Calculations on Cu8In (Immm) with r2SCAN yield a theoretical band gap of 0.0 eV.
With HISS, we obtain for the (100) surface of La3Pd (Pnma) (10.8 Å film) a theoretical band gap of 0.0 eV.
Calculations on CN$_5$Nb$_2$Ti$_4$ (#12) with HSE06 yield a theoretical band gap of 0.0 eV.
With sX-LDA, we obtain for ClH$_2$HgN (#51) a theoretical band gap of 3.4 eV.
Calculations on the (11$\bar{2}$0) facet of lanthanum rhodium platinum phosphide La$_2$RhPtP$_2$ (#187) (film thickness 4.1 Å) with r2SCAN+D3(BJ) yield a theoretical band gap of 0.0 eV.
With PBEsol, we obtain for a (110) surface slab of ZrPd$_2$In intermetallic (~7 Å thick) a theoretical band gap of 0.0 eV.
With PBEsol+DMFT, we obtain for CrCo$_8$ intermetallic (#139) a theoretical band gap of 0.0 eV.
Calculations on CaIn$_3$Bi$_2$ intermetallic (#15) with HSE12 yield a theoretical band gap of 0.0 eV.
Calculations on Be3HgTe4 (P-43m) with r2SCAN yield a theoretical band gap of 1.3 eV.
With PBEsol+DMFT, we obtain for AsC$_2$GaMn$_4$ (#187) a theoretical band gap of 0.0 eV.
With HISS, we obtain for the (10$\bar{1}$1) facet of PtNi$_2$Sn$_4$ intermetallic (#166) (film thickness 10.7 Å) a theoretical band gap of 0.0 eV.
With HSE06, we obtain for the (110) facet of Co$_4$PdAl$_5$ intermetallic (#123) (film thickness 7.9 Å) a theoretical band gap of 0.0 eV.
Calculations on the (110) facet of Ti$_2$RuRh intermetallic (#225) (film thickness 6.5 Å) with HSE06 yield a theoretical band gap of 0.0 eV.
Calculations on the (11$\bar{2}$0) facet of cesium tin mercury bromide Cs$_2$SnHgBr$_6$ (#148) (film thickness 12.0 Å) with mBEEF yield a theoretical band gap of 1.3 eV.
With HSE12s, we obtain for the (10-10) surface of LaScNi2Ga2 (P-3m1) (14.7 Å film) a theoretical band gap of 0.0 eV.
Calculations on the (101) facet of RhSn$_2$ intermetallic (#140) (film thickness 6.4 Å) with HSE06 yield a theoretical band gap of 0.0 eV. In experiments on bulk RhSn2 (C16, I4/mcm), the band gap is 0 eV (a metal, no gap).
Calculations on the (0001) facet of manganese (#194) (film thickness 9.9 Å) with HSE06 yield a theoretical band gap of 0.0 eV. Experiment gives bulk Mn (β, P4132) a band gap of 0 eV (metallic, no gap).
With HISS, we obtain for the (110) facet of LaNiAu$_2$ intermetallic (#63) (film thickness 11.5 Å) a theoretical band gap of 0.0 eV.
With HSE12, we obtain for a (001) film of CsLiPbSe2 (about 10 Å thick (on the ordered crystal's own axes)) a theoretical band gap of 2.4 eV.
With HSE06, we obtain for Ca$_8$Pd$_5$AuZn$_2$ intermetallic (#42) a theoretical band gap of 0.0 eV.
Calculations on YCu4Al2 (I4/mmm) with PBEsol yield a theoretical band gap of 0.0 eV.
Calculations on Y$_6$PtZn$_5$ intermetallic (#65) with HSE06 yield a theoretical band gap of 0.0 eV.
Calculations on ordered CdS$_{0.75}$Te$_{0.125}$Se$_{0.125}$ (#6) with PBE0 yield a theoretical band gap of 1.7 eV.
Calculations on the yttrium nickel germanide YNiGe$_3$ (#65) with HISS yield a theoretical band gap of 0.0 eV. In the lab, YNiGe3 (Cmmm) shows a band gap of 0 eV (a metal, no gap).